orthorhombic PtPd3 in Cmmm, #65 by PBEsol+DMFT => maximum dynamically screened moment of a d shell in the paramagnetic state 0.090 μ_B, largest unscreened (instantaneous) d-shell local moment 0.735 μ_B, mass enhancement m*/m 1.121
tetragonal La2MnIr3P4 in P-4m2, #115 by SevenNet-0 (machine-learned potential) => B_0 102 GPa
MnLi2SiTe4 in I-42m by PBEsol+DMFT => maximum dynamically screened moment of a d shell in the paramagnetic state 4.779 μ_B, largest unscreened (instantaneous) d-shell local moment 4.803 μ_B
tetragonal Sr2ScNbO6 in P4/mbm, #127 by r²SCAN => formation enthalpy -3.40 eV atom⁻¹
tetragonal PZT 50/50 in P4/mmm, #123 by GGA-PBEsol => lowest ω_opt(Γ) (< 0 if imaginary) -208.6 1/cm, direction-averaged optical dielectric constant 7.611, threshold energy for strong absorption (10 per micrometer) 2.966 eV, reflectance at 589 nm 26.43 %, refractive index n (λ = 589 nm) 3.116, optical constant k at λ = 589 nm 0.009 [experiment: PbZr0.5Ti0.5O3 (alloy, P4mm): refractive index 2.54 (film, ellipsometry at 633 nm); PbZr0.5Ti0.5O3 (perovskite, P4mm): electronic permittivity 5.64 (film, spectroscopic ellipsometry)]
monoclinic Al5BNP3As2 in Pm, #6, +2% equibiaxial strain in (100) by HSE => theoretical energy gap 0.76 eV
orthorhombic La4HF3Cl8 in Imm2, #44, under 0.5 GPa pressure by HSE06+D3 => volume 23.6 Å³ per atom
tetragonal Sc5SiTe4 in I4/m, #87, +4.5% equibiaxial strain in (001) by r2SCAN+D3(BJ)-ATM+SOC => N(E) within ~0.2 eV of E_F 0.621 states/eV per atom
rhombohedral Cs3Ag3As2 in R-3m, #166 by HSE => theoretical energy gap 2.03 eV
Mn2SeTe in Cm by PBE0 => largest atomic spin magnetic moment 4.482 μ_B
TaV3Co4Ge4 in Cm by MACE-MPA-0 (machine-learned potential) => Voigt–Reuss–Hill shear modulus 68.20 GPa, VRH-averaged elastic modulus E 183.4 GPa, ω_max(Γ) of the simulation cell 311.9 1/cm, energy relative to the ordered Pm structure 3.945 meV atom⁻¹, VRH Poisson's ratio 0.345, longitudinal sound velocity v_l (polycrystalline) 5.668 km s⁻¹
tetragonal BaMn2Ge2 in I4/mmm, #139, magnetic moments reversed on every other (001) plane by rVV10 => net magnetization 0.00 μ_B/atom
orthorhombic CoCu2Al4 in Cmmm, #65 by MS0 => N(E) within ~0.2 eV of E_F 0.273 states/eV per atom
tetragonal Sr2Pt3LiAs4 in P-4m2, #115 by LDA => N(E) within ~0.2 eV of E_F 0.370 states/eV per atom
Na5BiO5 in C2/m by MACE-MPA-0 (machine-learned potential) => formation enthalpy -1.49 eV atom⁻¹
rhombohedral Tl4SnSe8 in R3m, #160, [0001] axis strained by -2.25%, remaining dimensions unchanged by GGA-PBEsol => elastic strain energy 2.775 meV atom⁻¹, uniaxial stress (tension positive) -1.355 GPa
tetragonal Ag2CuSn2 in I4/mmm, #139 by LDA => N(E) within ~0.2 eV of E_F 0.368 states/eV per atom
rhombohedral SrPdCl6 in R-3, #148 by LDA => electron effective mass m* 1.89 m_e
tetragonal Ta4Ag in I4/m, #87 by LDA => N(E) within ~0.2 eV of E_F 0.853 states/eV per atom
hexagonal CuZnAs in P6_3mc, #186, -3% equibiaxial strain in (11-20) by HSE (remark: doubtful) => theoretical energy gap 0.28 eV
cubic TaCu in Pm-3m, #221 by EAM (force field) (remark: without LO-TO splitting) => highest phonon wavenumber at q = 0 (without LO–TO splitting) 215 1/cm
InGa4PAs4 in R3m, at 2 GPa by GAM => volume 24.3 Å³ per atom
delafossite copper aluminum oxide in R-3m, #166 by LDA => electron effective mass m* 0.73 m_e
NbWMoSe6 in Cm by HSE12 => N(E) within ~0.2 eV of E_F 0.288 states/eV per atom